According to HSE06, monoclinic magnesium metagermanate in C2/m, #12 has a calculated smallest direct gap of 4.778 eV. In the lab, MgGeO3 (Pbca) shows an optical gap of 5.68 eV (polycrystal, 295 K, diffuse reflectance).
At the optB88-vdW level, B3 aluminium arsenide (under uniaxial strain of +1.5% in the [110] direction) shows a calculated smallest direct gap of 1.664 eV. In the lab, unstrained AlAs (cubic, F-43m) shows a smallest direct gap of 2.95 eV.
At the GW (G₀W₀@PBEsol) level, hexagonal molybdenum(IV) telluride (sheared by +3% between the [1-100] and [0001] axes) shows a calculated smallest direct gap of 1.274 eV. Measurements on unstrained MoTe2 (P63/mmc) find a smallest direct gap of 1.03 eV (room-temperature photoluminescence).
At the EV93 level, orthorhombic ZnAg<sub>2</sub>SiS<sub>2</sub>Se<sub>2</sub> in Fmm2, #42 shows a calculated smallest direct gap of 1.292 eV.
According to evGW0@PBEsol, delafossite CuScO<sub>2</sub> in R-3m, #166 has a calculated smallest direct gap of 3.904 eV. Measurements on CuScO2 (R-3m) find an optical gap of 3.88 eV (3-layer polytype, powder, UV-vis absorption spectra).
According to HSE06, triclinic Pb<sub>2</sub>SnO<sub>4</sub> in P1, #1 (+3% isotropic strain within the (001) plane) has a calculated smallest direct gap of 2.827 eV.
At the WC level, wurtzite boron monophosphide in P6<sub>3</sub>mc, #186 (under uniaxial strain of +1% in the [11-20] direction) shows a calculated smallest direct gap of 2.592 eV. As measured, BP (F-43m) has a smallest direct gap of 4.25 eV (film, photo- and electroreflectance).
At the PBEsol level, delafossite AgAlO2 in R-3m (-1.5% uniaxial strain along [1-100]) shows a calculated smallest direct gap of 2.779 eV.
At the LDA level, YScAl2N4 in C2/m (+3% biaxial strain in the (001) plane) shows a calculated smallest direct gap of 1.403 eV.
According to LDA, trigonal AlGaScN<sub>3</sub> in P3m1, #156 has a calculated smallest direct gap of 1.911 eV.
At the DD-PBE0 level, YGa2AlN4 in Pmm2 (on the lattice of ScGa2AlN4) shows a calculated smallest direct gap of 3.888 eV.
According to HSE06, BeCdPb2P4 in #82 has a calculated smallest direct gap of 0.507 eV.
At the HSEsol level, rhombohedral SnPb<sub>4</sub>Te<sub>5</sub> in R-3m, #166 shows a calculated smallest direct gap of 0.923 eV. As measured, Pb0.8Sn0.2Te (alloy, Fm-3m) has a band gap of 0.21 eV (300 K, p-type, near-surface region, from extrapolation of capacitance curve, electrolyte capacitance-voltage).
At the DSH level, orthorhombic GaMgLiO<sub>3</sub> in Imm2, #44 (cell parameters taken from LiMgInO<sub>3</sub>) shows a calculated smallest direct gap of 5.337 eV.
According to r2SCAN0, rhombohedral GeSb<sub>2</sub>S<sub>2</sub>Te<sub>2</sub> in R3m, #160 (sheared by +1.2% between the [11-20] and [0001] axes) has a calculated smallest direct gap of 0.433 eV.
According to AM05, trigonal ordered Mg<sub>0.25</sub>Cd<sub>0.75</sub>S<sub>0.75</sub>Se<sub>0.25</sub> in P3m1, #156 ((0001) plane strained biaxially by +2.4%, remaining dimensions unchanged) has a calculated smallest direct gap of 1.061 eV.